When orthorhombic Na2AuSb in Cmcm, no. 63 is calculated with GGA-PBE, the lattice constant a is 9.375 Å, the lattice constant b is 7.513 Å, the lattice constant c is 6.004 Å, the density is 5.728 g/cm³, the mean distance to the nearest neighbour is 2.931 Å and the mean distance from Sb to its 2 nearest neighbours is 2.695 Å. Experimentally, Na2AuSb (Cmcm) has a = 9.279, b = 7.562, c = 5.841 Å (diffraction, on the paper's own axes). When trigonal SiSn in P3m1, no. 156 is calculated with GGA-PBEsol, the lattice constant a is 4.206 Å and the lattice constant c is 21.01 Å.